Within PBEsol, CaMg4Sc (No. 160) is found to have a mass per unit volume of 2.012 g/cm^3, a mean nearest-neighbor separation of 3.143 Å, a length of lattice vector a of 5.967 Å, a unit cell dimension c of 14.63 Å and a ⟨d⟩ from the Sc site to its 16 NNs of 3.537 Å.
Within PBE, AgCuH2O2 (No. 115) is found to have a volume per atom of 10.4 Å3/atom.
Within PBEsol, CoPb3S4 (No. 65) (cell parameters taken from SnPb3S4) is found to have a density of states within about 0.2 eV of the Fermi energy of 0.547 states/eV per atom, an electron spin polarization in an energy window around EF of -91.31 % and a largest single-site spin moment (m_max) of 2.258 μ_B.
Within GFN1-xTB (tight binding), SbB5N6 (R32) is found to have a volume per atom of 10.2 Å3/atom.
Within PBE, Cr3Si-type Ti3Pt is found to have a ΔEf of -0.65 eV per atom.
TaFePtNi (No. 99) was studied in WC, where its net magnetic moment μ equals 0.85 Bohr magnetons per atom.
Ruddlesden-Popper Sr2HfO4 (I4/mmm) was studied in PBEsol, where its mass per unit volume equals 6.646 g/cm^3, its mean nearest-neighbor separation equals 2.144 Å, its length of lattice vector a equals 4.065 Å, its unit cell dimension c equals 12.63 Å and its ⟨d⟩ from the Hf site to its 6 NNs equals 2.049 Å.
pyrite-type PdS2 (Pa-3) was studied in r²SCAN, where its volume per atom equals 17.3 Å3/atom. In the lab, PdS2 (Pbca) shows a volume of 18.99 Å³/atom (diffraction).
Within HSE06@PBE, lanthana (No. 164) (under biaxial strain of +1.2% in the (10-10) plane) is found to have a calculated minimum direct band gap of 5.814 eV. When La2O3 (C-form, Ia-3) is measured, the optical gap is 5.6 eV (film, onset of strong absorption, UV absorption edge).
Fe5Co3PtNi (No. 38) was studied in PET-OMat-S (machine-learned potential), where its ΔEf equals -0.03 eV per atom.
Within PET-OMat-S (machine-learned potential), rhombohedral sodium niobium oxide (No. 161) is found to have a bulk elastic modulus of 100 GPa. In experiments on NaNbO3 (Pbcm), the bulk modulus is 157.5 GPa (298 K).
lonsdaleite (carbon) (No. 194) (under biaxial strain of -2% in the (0001) plane) was studied in LCBOP (force field), where its volume per atom equals 5.5 Å3/atom. Experimentally, unstrained C (P63/mmc) has a volume of 5.56 Å³/atom (diffraction).
ordered ZrS1.25Se0.75 (No. 6) was studied in GFN1-xTB (tight binding) (remark: doubtful: it relaxed to a cell whose proportions differ from the given one's by over 8%), where its harmonic mean of the directional hole effective masses equals 0.736 m₀.
SrLa2Co2O7 (No. 8) was studied in r²SCAN, where its largest single-site spin moment (m_max) equals 2.260 μ_B.
Within PBEsol, Nowotny–Juza lithium zinc phosphide (under biaxial strain of -1% in the (001) plane) is found to have a volume per atom of 15.0 Å3/atom. Experimentally, unstrained LiZnP (F-43m) has a volume of 16.08 Å³/atom (diffraction).
Within PBEsol, La2NiGeO6 (No. 123) is found to have a length of lattice vector a of 3.816 Å, a unit cell dimension c of 7.767 Å, a mass per unit volume of 7.418 g/cm^3 and a mean nearest-neighbor separation of 2.029 Å.
NaFeSn (P63/mmc) was studied in SevenNet-0 (machine-learned potential) (remark: not the ground state), where its ΔEf equals 0.34 eV per atom.
Within revTPSS, Ag11CuSn4 (Pmm2) (remark: doubtful: the k-mesh, or the interpolation on it, may be too coarse) is found to have a density of states within about 0.4 eV of the Fermi energy of 0.255 states/eV per atom.
KTlAl2Cl8 (No. 65) was studied in vdW-DF-cx, where its volume per atom equals 25.5 Å3/atom.
ordered Hg0.5Zn0.5Se (No. 156) (pressurized to 1.5 GPa) was studied in r²SCAN, where its ΔV/V0 equals -2.524 %.
Within PET-OMat-S (machine-learned potential), Mn2AlP (No. 4) is found to have a ΔEf of -0.42 eV per atom.
Ca2Y2CBi2 (No. 187) was studied in PBE (remark: doubtful), where its density of states within about 0.2 eV of the Fermi energy equals 0.131 states/eV per atom.
Within optB88-vdW, LAO (No. 140) is found to have a ΔEf of -3.67 eV per atom. Experimentally, LaAlO3 (perovskite, R-3c) has a formation enthalpy of -1801.6 kJ/mol (298 K).
B2NP (No. 187) was studied in rev-vdW-DF2 (remark: without LO-TO splitting), where its highest-frequency Γ mode without LO–TO splitting equals 1340 1/cm.